TiCu (P4/mmm): calculated and measured properties

Lattice constant a
- calculated, DFT-LDA: 2.614 Å
- calculated, DFT (PBE): 3.07 Å
- measured: 3.14 Å (diffraction)

Lattice constant c
- calculated, DFT-LDA: 3.849 Å
- calculated, DFT (PBE): 3.117 Å
- measured: 2.856 Å (δ, L1_0)

Volume
- calculated, DFT (PBE): 14.69 Å³/atom
- calculated, DFT-LDA: 13.15 Å³/atom
- calculated, SevenNet-0 (machine-learned potential): 14.6 Å³/atom
- calculated, EAM (force field): 14.69 Å³/atom
- measured: 14.08 Å³/atom (diffraction)